Simulation summary

Calculations on FeRh5Ir6 (space group Immm) with DFT (r2SCAN) yield a resistivity × MFP, worst axis of 11.8 ×10⁻¹⁶ Ω m².
Calculations on Sc5RuPt4 (space group P4/mmm) with DFT (r2SCAN) yield an Im ε_inter at ħω = 3 eV of 6.5 and an Im ε_inter at ħω = 5 eV of 18.
Calculations on MgInGa4 (space group Immm) with DFT (r2SCAN) yield a DOS at EF of 0.34 per eV per atom.
Calculations on Ru2RhPt (space group Pmma) with DFT (r2SCAN) yield a bandgap calculated with spin–orbit coupling (SOC) of 0.00 eV.
Calculations on PrCuIn (space group P-62m) with DFT (r2SCAN) yield a principal EFG component Vzz at the In site of 5.98 ×10²¹ V/m², a (Vxx − Vyy)/Vzz at the In site of 0.48, a size of the In NMR quadrupolar coupling CQ of 112 MHz and a highest In NQR frequency of 18.2 MHz.
Measurements on CaAu2 (Imma) find a volume of 21.88 Å³/atom (diffraction). Calculations on CaAu2 (space group P6_3/mmc) with DFT (r2SCAN) yield a V/N of 22.6 Å³/atom.
Calculations on Ti2WAu (space group P4/mmm) with DFT (r2SCAN) yield a reflectivity (450 nm) of 54 %, a reflectivity (550 nm) of 60 %, a reflectivity (633 nm) of 57 % and a reflectivity (650 nm) of 57 %.
Calculations on Y3Mn2Sn7 (space group Cmmm) with DFT (r2SCAN) yield a DOS at EF of 0.55 per eV per atom.
Calculations on Ba10Ag4Au (space group R-3m) with DFT (r2SCAN) yield a NN Ba–Au separation of 3.37 angstrom and a NN Ba–Ag separation of 3.50 angstrom.
With hybrid DFT (HSE06), we obtain for Na3Ca3AlP4 (space group P6_3mc) a calculated band-gap energy of 1.91 eV.
Calculations on AgWAsO6 (space group P-31c) with DFT (r2SCAN) yield a bulk modulus K of 88 GPa.
Calculations on CaPtSn (space group P-62m) with DFT (r2SCAN) yield a principal EFG component Vzz at the Ca site of -1.30 ×10²¹ V/m², a (Vxx − Vyy)/Vzz at the Ca site of 0.04, a size of the Ca NMR quadrupolar coupling CQ of 1.28 MHz, a highest Ca NQR frequency of 0.274 MHz, a principal EFG component Vzz at the Sn site of 6.61 ×10²¹ V/m² and a (Vxx − Vyy)/Vzz at the Sn site of 0.41.